At the DFT-LDA level, an atomically thin sheet of Se6 Sn2 Zr1 (space group C2/m) (layer count 2) (remark: doubtful: the gap is so narrow that the bands may be crossed or inverted) shows a theoretical smallest direct gap of 0.526 eV.
According to HSE06@PBE, a (010) slab of Hf1 S4 Zr1 (space group P21/c) (film thickness 12.5 Å) has a theoretical smallest direct gap of 1.937 eV.
At the DFT (PBE) level, an atomically thin sheet of S4 Sn1 Zr1 (space group P2/m) (layer count 1) shows a theoretical smallest direct gap of 0.791 eV.
At the PBE0@PBE level, Ge2 S1 Sn1 Te2 (space group Cm) shows a theoretical smallest direct gap of 1.449 eV.
At the HSE06@PBE level, rock-salt SrO (space group Fm-3m) shows a theoretical smallest direct gap of 5.057 eV. In experiments on it, the smallest direct gap is 5.79 eV (at X, at an unstated temperature, by optical measurements, on a single crystal).
At the HSE06@PBE level, a (11-20) slab of Al2 P1 Sb1 (space group P3m1) (film thickness 4.1 Å) shows a theoretical smallest direct gap of 2.494 eV.
According to rev-vdW-DF2, Ge2 S1 Se3 Sn2 (space group Pm) has a theoretical smallest direct gap of 0.838 eV.
At the HSE06 hybrid DFT level, an atomically thin sheet of S1 Se1 Sn1 (space group P21/m) (layer count 1) shows a theoretical smallest direct gap of 1.699 eV.
According to HSE06@PBE, Pt1 Se4 Sn1 (space group P21/m) (remark: doubtful: the step to a band edge, which was taken from another method's bands, may not hold here) has a theoretical smallest direct gap of 0.227 eV.
At the DFT-LDA level, the (010) surface of SnGeN2 (space group Ima2) (11.5 Å film) shows a theoretical smallest direct gap of 1.142 eV.
According to HSE06@PBE, a (11-20) slab of Cl6 Na3 Y1 (space group R-3) (film thickness 7.0 Å) has a theoretical smallest direct gap of 6.122 eV.
At the HSE06@PBE level, an atomically thin sheet of Cd1 Ge1 I4 (space group Pm) (layer count 2) shows a theoretical smallest direct gap of 3.091 eV.
According to PBE0@PBE, Cs2 Rb2 S3 Se3 (space group Cm) has a theoretical smallest direct gap of 2.687 eV.
According to PBE+D3(BJ), Al5 As3 P1 Sb1 (space group Imm2) has a theoretical smallest direct gap of 1.140 eV.
At the HSE06@PBE level, O2 Sn1 (space group P3121) shows a theoretical smallest direct gap of 3.345 eV. Experiment gives O2 Sn1 (P42/mnm) a band gap of 3.6 eV (n-type).
According to HSE06@PBE, a (100) slab of O2 Si1 (space group Pna21) (film thickness 5.1 Å) has a theoretical smallest direct gap of 7.506 eV. In experiments on bulk O2 Si1 (P42/mnm), the optical gap is 8.75 eV (single crystal, 290 K, optical absorption threshold).
According to PBE+D3(BJ), an atomically thin sheet of Hf2 Se6 Zr1 (space group C2/m) (layer count 2) has a theoretical smallest direct gap of 0.461 eV.
At the DFT-LDA level, In2 N6 Sc3 Y1 (space group C2/m) shows a theoretical smallest direct gap of 0.620 eV.
At the HSE06@PBE level, a (110) slab of Cl1 I1 Rb2 (space group P4/mmm) (film thickness 11.7 Å) shows a theoretical smallest direct gap of 4.526 eV.
At the HSE03 level, S3 Sb2 (space group C2/m) shows a theoretical smallest direct gap of 1.297 eV. Measurements on S3 Sb2 (Pnma) find a smallest direct gap of 1.72 eV (single crystal, optical absorption).
At the r2SCAN meta-GGA level, a (100) slab of Ge1 Hf1 O4 (space group Cmmm) (film thickness 6.5 Å) shows a theoretical smallest direct gap of 2.289 eV.
At the SCAN level, RbNaLi2O2 (space group Pmn21) shows a theoretical smallest direct gap of 2.049 eV.
According to LDA+SOC, an atomically thin sheet of In1 Sb1 Se1 Te2 (space group R3m) (layer count 1) (remark: doubtful: the gap is so narrow that the bands may be crossed or inverted) has a theoretical smallest direct gap of 0.134 eV.
At the HSE06 hybrid DFT level, the (11-20) surface of Al2NP (space group P3m1) (5.2 Å film) shows a theoretical smallest direct gap of 2.470 eV.